Computed values

orthorhombic HfO4Sn (space group Cmmm, No. 65), +2.4% axial strain in the [001] direction
functional: PET-MAD-S 1.6+D3(BJ) (machine-learned potential)
V/N: 12 Å³/atom

alpha′-Ag3In (space group Pm-3m), at 20 GPa
functional: DFT-PBEsol
V/N: 16 Å³/atom
expt.: Ag3In (Pm-3m) at ambient pressure: volume 17.79 Å³/atom (diffraction)

Ge2ScSbTe5 (space group Cm)
functional: rev-vdW-DF2
V/N: 31 Å³/atom

rhombohedral Al2AuCoTl2 (space group R-3m, No. 166)
functional: DFT-r2SCAN
V/N: 21 Å³/atom

orthorhombic Cd4SSeTe2 (space group Pmm2, No. 25)
functional: DFT (LDA)
V/N: 29 Å³/atom

orthorhombic TiSi (titanium monosilicide) (space group Cmmm, No. 65), -0.8% axial strain in the [001] direction
functional: PET-MAD-S 1.6 (machine-learned potential)
V/N: 14 Å³/atom

Hf2ZrO6 (space group P-3m1)
functional: MACE-MPA-0 (machine-learned potential)
V/N: 11 Å³/atom

orthorhombic AlAsNi2 (space group Pmn21, No. 31), biaxial ε∥ = +0.8%, (001) plane
functional: PET-OMAD-S (machine-learned potential)
V/N: 13 Å³/atom